DFT results

r2SCAN run on SnIrSe (P2₁/c) finished: high-frequency dielectric constant ε_∞ = 18.8, ε_0 − ε_∞ = 8.69, refractive index = 4.33, n_max − n_min = 0.148, sub-gap reflectivity R = 0.391, electronic polarizability = 12.5 Å³ per formula unit
r2SCAN and r2SCAN+rVV10 run on BaGa₂Se₄ (Cccm) finished: high-frequency dielectric constant ε_∞ = 5.50, ε_0 − ε_∞ = 3.57, refractive index = 2.35, n_max − n_min = 0.260, sub-gap reflectivity R = 0.162, electronic polarizability = 28.7 Å³ per formula unit
r2SCAN run on Ba₆SnNb₄O₁₈ (R3̄m) finished: high-frequency dielectric constant ε_∞ = 4.51, ε_0 − ε_∞ = 26.7, refractive index = 2.12, n_max − n_min = 0.102, sub-gap reflectivity R = 0.130, electronic polarizability = 53.6 Å³ per formula unit
HSE06 run on PrTaO4 (P21/c) finished: high-frequency dielectric constant ε_∞ = 4.37, refractive index = 2.09, n_max − n_min = 0.043, sub-gap reflectivity R = 0.124, electronic polarizability = 10.2 Å³ per formula unit
HSE06 run on Ni3(PO4)2·8H2O (C2/m) finished: high-frequency dielectric constant ε_∞ = 2.67, refractive index = 1.64, n_max − n_min = 0.054, sub-gap reflectivity R = 0.058, electronic polarizability = 24.3 Å³ per formula unit; vs measured: refractive index = 1.68 (arupite, at 589 nm, greatest principal value)
r2SCAN and r2SCAN+rVV10 run on Ca₄BiSbO (I4mm) finished: high-frequency dielectric constant ε_∞ = 8.16, ε_0 − ε_∞ = 11.2, refractive index = 2.86, n_max − n_min = 0.113, sub-gap reflectivity R = 0.232, electronic polarizability = 30.3 Å³ per formula unit
r2SCAN run on alpha-Sm2S3 (Pnma) finished: high-frequency dielectric constant ε_∞ = 7.27, ε_0 − ε_∞ = 11.2, refractive index = 2.70, n_max − n_min = 0.043, sub-gap reflectivity R = 0.211, electronic polarizability = 18.5 Å³ per formula unit
HSE06 run on BaZn(SeO₃)₂ (P2₁/c) finished: high-frequency dielectric constant ε_∞ = 3.01, refractive index = 1.74, n_max − n_min = 0.052, sub-gap reflectivity R = 0.072, electronic polarizability = 15.7 Å³ per formula unit
r2SCAN run on Sc₃VO₇ (C222₁) (remark: has imaginary modes) finished: high-frequency dielectric constant ε_∞ = 5.80, refractive index = 2.41, n_max − n_min = 0.065, sub-gap reflectivity R = 0.171, electronic polarizability = 17.6 Å³ per formula unit, highest polar LO phonon frequency = 906 cm⁻¹
r2SCAN+U and HSE06 run on SrLaFeTiO₆ (F4̄3m) (remark: has imaginary modes) finished: high-frequency dielectric constant ε_∞ = 5.10, refractive index = 2.26, n_max − n_min = 0.000, sub-gap reflectivity R = 0.149, electronic polarizability = 16.6 Å³ per formula unit, highest polar LO phonon frequency = 765 cm⁻¹
r2SCAN run on Ca₂CrN₃ (P1̄) finished: high-frequency dielectric constant ε_∞ = 6.56, ε_0 − ε_∞ = 9.11, refractive index = 2.56, n_max − n_min = 0.438, sub-gap reflectivity R = 0.192, electronic polarizability = 12.6 Å³ per formula unit
HSE06 run on La₅InSe₈ (I4̄) finished: high-frequency dielectric constant ε_∞ = 8.95, refractive index = 2.99, n_max − n_min = 0.059, sub-gap reflectivity R = 0.249, electronic polarizability = 65.5 Å³ per formula unit
r2SCAN run on CuNbF₆ (R3̄) finished: high-frequency dielectric constant ε_∞ = 6.19, ε_0 − ε_∞ = 4.69, refractive index = 2.49, n_max − n_min = 0.178, sub-gap reflectivity R = 0.182, electronic polarizability = 16.6 Å³ per formula unit
r2SCAN run on Sb₃O₄Cl (P2/c) finished: high-frequency dielectric constant ε_∞ = 4.74, ε_0 − ε_∞ = 43.6, refractive index = 2.18, n_max − n_min = 0.098, sub-gap reflectivity R = 0.137, electronic polarizability = 19.4 Å³ per formula unit
HSE06 run on SrAs2O6 (P63/mcm) finished: high-frequency dielectric constant ε_∞ = 3.15, refractive index = 1.78, n_max − n_min = 0.143, sub-gap reflectivity R = 0.078, electronic polarizability = 11.2 Å³ per formula unit
r2SCAN run on GaGeF5 (Immm) (remark: has imaginary modes) finished: high-frequency dielectric constant ε_∞ = 2.66, refractive index = 1.63, n_max − n_min = 0.069, sub-gap reflectivity R = 0.058, electronic polarizability = 8.44 Å³ per formula unit, highest polar LO phonon frequency = 616 cm⁻¹
r2SCAN run on K₃PdH₅ (P4/mbm) finished: high-frequency dielectric constant ε_∞ = 3.00, ε_0 − ε_∞ = 5.14, refractive index = 1.73, n_max − n_min = 0.039, sub-gap reflectivity R = 0.072, electronic polarizability = 14.9 Å³ per formula unit
HSE06 run on Co₂AlO₄ (Imma) finished: high-frequency dielectric constant ε_∞ = 4.53, refractive index = 2.13, n_max − n_min = 0.101, sub-gap reflectivity R = 0.130, electronic polarizability = 8.56 Å³ per formula unit
r2SCAN run on AgAs₃O₈ (C2/m) finished: high-frequency dielectric constant ε_∞ = 3.64, ε_0 − ε_∞ = 6.62, refractive index = 1.91, n_max − n_min = 0.162, sub-gap reflectivity R = 0.097, electronic polarizability = 17.7 Å³ per formula unit
HSE06 run on Sr₃LaMnCrO₈ (Amm2) finished: high-frequency dielectric constant ε_∞ = 4.56, refractive index = 2.13, n_max − n_min = 0.016, sub-gap reflectivity R = 0.131, electronic polarizability = 23.7 Å³ per formula unit
PBEsol+U run on V3O4F2 (Pmn21) finished: high-frequency dielectric constant ε_∞ = 11.5, ε_0 − ε_∞ = 10.6, refractive index = 3.39, n_max − n_min = 1.000, sub-gap reflectivity R = 0.297, electronic polarizability = 17.5 Å³ per formula unit
r2SCAN run on CaLaON (P4/mmm) finished: high-frequency dielectric constant ε_∞ = 6.19, ε_0 − ε_∞ = 185, refractive index = 2.49, n_max − n_min = 0.199, sub-gap reflectivity R = 0.182, electronic polarizability = 10.1 Å³ per formula unit
r2SCAN run on Mg₃N₂ (P6₃/mmc) finished: high-frequency dielectric constant ε_∞ = 4.94, ε_0 − ε_∞ = 8.07, refractive index = 2.22, n_max − n_min = 0.146, sub-gap reflectivity R = 0.144, electronic polarizability = 8.48 Å³ per formula unit; vs measured: Mg3N2 (Ia-3): refractive index = 2.3 (film, at 886 nm, spectroscopic ellipsometry)
r2SCAN run on α-Rh₂O₃ finished: high-frequency dielectric constant ε_∞ = 14.2, ε_0 − ε_∞ = 2.03, refractive index = 3.77, n_max − n_min = 0.219, sub-gap reflectivity R = 0.337, electronic polarizability = 10.3 Å³ per formula unit